DFT results

We ran v2-sregTM on a sheet of InAlSe3 (remark: doubtful) and found that its electron affinity is 5.01 eV. We ran DFT-PBEsol on the (001) surface of YNbSi (space group P4/nmm) (15.4 Å film) and found that its calculated band gap is 0.00 eV. We ran DFT-r2SCAN on a Ge substitutional on Tl in Tl2PdF6 (space group No. 225) (1 in 8) and found that its substitution energy is 0.64 eV. When an As substitutional on Rh in A15 RhNb3 (1 in 8) is calculated with OFR2, the density of states within about 0.4 eV of the Fermi level is 0.862 states/eV per atom. When Ag8Rh (space group No. 139) is calculated with DFT-HSE06, the density of states within about 0.4 eV of the Fermi level is 0.326 states/eV per atom. We ran TM on the GaPt3 (101) surface (space group No. 140) (9.0 Å film) and found that its calculated band gap is 0.00 eV. We ran DFT-HSE06 on Na substituting for Mg in Mg3N2 (space group Ia-3) (1 in 24) and found that its calculated widest gap near the Fermi level is 1.825 eV, its calculated gap between filled and empty levels is 0.597 eV, its net spin moment of the cell is 1 μB and its largest spin moment on one atom is 0.425 μB. In experiments on undoped Mg3N2 (anti-bixbyite, Ia-3), the band gap is 2.8 eV. When a Br substitutional on Te in TlMgKSiTe4 (space group No. 23) (1 in 16) is calculated with r2SCAN+D3(BJ)-ATM, the net spin moment of the cell is 1 μB and the largest spin moment on one atom is 0.325 μB. We ran DFT (LDA) on a (110)-oriented slab of ZnCoIr2 (about 8 Å thick) and found that its density of states within about 0.2 eV of the Fermi level is 1.304 states/eV per atom, its spin polarisation near the Fermi level is -22.93 % and its largest spin moment on one atom is 1.300 μB. We ran vdW-DF2 on the (10-10) surface of MoCo5 (space group P-62m) (7.5 Å film) and found that its net moment is 0.81 μB/atom. When a Zr substitutional on Bi in BiYO3 (space group No. 15) (1 in 8) is calculated with DFT-HSE06, the calculated widest gap near the Fermi level is 2.811 eV and the calculated gap between filled and empty levels is 0.000 eV. As measured, BiYO3 (defective fluorite-type cubic, Fm-3m) has a smallest direct gap of 3.6 eV (film, spectroscopic ellipsometry and optical transmission). We ran r2SCAN+D3(BJ) on a neutral vacant As site (site 3 of 4) in As8Te3 (space group No. 12) (33-atom cell, Te-rich) and found that its defect formation energy is 0.27 eV. We ran DFT-PBEsol on the SnIn2Au3 (010) surface (space group No. 11) (7.7 Å film) and found that its mean distance to the nearest neighbour is 2.765 Å, its distance between the film's outermost nuclei is 6.120 Å and its shortest distance between two atoms is 2.743 Å. When a Ga substitutional on Si (site 3 of 6) in GeSi3C (space group No. 160) (1 in 18) is calculated with vdW-DF3-opt2, the density of states within about 0.4 eV of the Fermi level is 0.125 states/eV per atom. We ran vdW-DF-cx on S substituting for O (4-fold site) in Mg2BiVO6 (space group Cmcm) (1 in 24) (remark: doubtful: it includes the strain energy of another functional's geometry) and found that its substitution energy is 3.10 eV. When a Zn substitutional on Cu in BiCuAu5 (space group No. 123) (1 in 4) is calculated with PET-OMat-S (machine-learned potential), the substitution energy is -0.47 eV. When the (11-20) surface of Sr2P (space group R-3m) (8.9 Å film) is calculated with DFT-HSE06, the ionization energy is 2.52 eV. When the AlSr6Sb2 (10-10) surface (space group No. 189) (14.9 Å film) is calculated with DFT-PBEsol, the density of states within about 0.2 eV of the Fermi level is 0.726 states/eV per atom. We ran vdW-DF3-opt2 on the Cd3BeTe4 (100) surface (space group No. 121) (15.7 Å film) and found that its calculated smallest direct gap is 0.712 eV. We ran DFT-r2SCAN on the MnCuCs2Cl6 (100) surface (space group No. 139) (10.8 Å film) and found that its electron affinity is 5.74 eV. We ran DFT-PBEsol on CrTi4N5 (space group No. 139) (remark: not the ground state) and found that its transverse speed of sound in a polycrystal is 5.727 km/s and its elastic Debye temperature is 904.3 K. When a Se substitutional on Ga in spinel Ga2ZnO4 (space group No. 227) (1 in 8) is calculated with PBEsol+D3(BJ), the net spin moment of the cell is 1 μB and the largest spin moment on one atom is 0.501 μB. When a Pb substitutional on Sn in SnAlSc6 (space group No. 123) (1 in 4) is calculated with SCAN+rVV10 (remark: doubtful: it includes the strain energy of another functional's geometry), the substitution energy is 0.26 eV. We ran DFT-PBEsol on InCoTiHf (space group No. 99) and found that its bulk modulus is 126 GPa.